DFT results

At the DFT-r2SCAN level, Nb7Ge (niobium germanide) (P4/mmm) (nonmagnetic calculation) shows an average volume per atom of 18 Å3/atom.

According to DFT-r2SCAN, LaFeSi2 (lanthanum iron silicide) (Cmcm) has an average volume per atom of 19 Å3/atom.

At the DFT-r2SCAN level, LiTaCo2B8 (lithium tantalum cobalt boride) (Amm2) shows an average volume per atom of 8 Å3/atom.

According to r²SCAN+rVV10, TiTa2O7 (C2/c) has an average volume per atom of 11 Å3/atom.

According to r²SCAN+U, Li2FeF4 (lithium iron fluoride) (I4/m) has an average volume per atom of 14 Å3/atom.

According to r²SCAN+rVV10, Au2RuSe3 (gold ruthenium selenide) (Pm) has an average volume per atom of 20 Å3/atom.

According to DFT-r2SCAN, ZrTa2Ge3 (P1) has an average volume per atom of 18 Å3/atom.

According to DFT-r2SCAN, MoMnC (molybdenum manganese carbide) (P4/mmm) has an average volume per atom of 12 Å3/atom.

According to r²SCAN+U, Zr2VO5 (Cc) has an average volume per atom of 13 Å3/atom.

According to DFT-r2SCAN, HfMnB4 (hafnium manganese boride) (Cmmm) has an average volume per atom of 9 Å3/atom.

At the DFT-r2SCAN level, SrScRhS4 (P21/c) shows an average volume per atom of 20 Å3/atom.

According to DFT-r2SCAN, PbGeF6 (R-3) has an average volume per atom of 15 Å3/atom.

According to optB86b-vdW, SbCl4F (I4/m) has an average volume per atom of 25 Å3/atom.

According to r²SCAN+rVV10, GeTeSe (F-43m) has an average volume per atom of 25 Å3/atom.

According to r²SCAN+rVV10, SnMoO5 (tin molybdenum oxide) (P-1) has an average volume per atom of 12 Å3/atom.

According to DFT-r2SCAN, NbNiB (Pnma) has an average volume per atom of 11 Å3/atom. Measurements on NbNiB (Cmcm) find a volume of 11.41 Å³/atom (diffraction).

At the DFT-r2SCAN level, BaGa5Si3 (barium gallium silicide) (P1) shows an average volume per atom of 21 Å3/atom.

According to r²SCAN+rVV10, BiRuO5 (P21) has an average volume per atom of 14 Å3/atom.

At the r²SCAN+rVV10 level, Cu2MnV3S8 (copper manganese vanadium sulfide) (R3m) shows an average volume per atom of 17 Å3/atom.

At the DFT-r2SCAN level, Fe2Ni5Cu (P4/mmm) shows an average volume per atom of 11 Å3/atom.

At the r²SCAN+U level, nickel monoxide (P63/mmc) shows an average volume per atom of 9 Å3/atom. Experimentally, NiO (Fm-3m) has a volume of 9.11 Å³/atom (diffraction).

At the DFT-HSE06 level, Ba3SrCa4Re8O24 (Pmm2) shows an average volume per atom of 12 Å3/atom.

According to r²SCAN+rVV10, AgInZrTe4 (silver indium zirconium telluride) (P4/nmm) has an average volume per atom of 29 Å3/atom.

At the r²SCAN+U level, Bi3V16O32 (bismuth vanadium oxide) (P1) shows an average volume per atom of 11 Å3/atom.

According to DFT-r2SCAN, TaFe2Rh (Fm-3m) has an average volume per atom of 14 Å3/atom.

At the r²SCAN+rVV10 level, CdAl3Sb5 (cadmium aluminum antimonide) (P21) shows an average volume per atom of 31 Å3/atom.

At the r²SCAN+rVV10 level, BaSn2As2 (R-3m) shows an average volume per atom of 29 Å3/atom.

At the DFT-r2SCAN level, W6Ge (P4/nmm) shows an average volume per atom of 16 Å3/atom.

At the DFT-PBEsol level, BaSc2O4 (barium scandium oxide) (Fd-3m) shows an average volume per atom of 15 Å3/atom. Experiment gives BaSc2O4 (C2/c) a volume of 14.05 Å³/atom (diffraction).

At the DFT-r2SCAN level, the Pd-In compound Pd7In (Fm-3m) shows an average volume per atom of 15 Å3/atom.

According to DFT-r2SCAN, MnIrGa (I-4m2) has an average volume per atom of 17 Å3/atom.

According to DFT-r2SCAN, Na2TcPb (P-6m2) has an average volume per atom of 25 Å3/atom.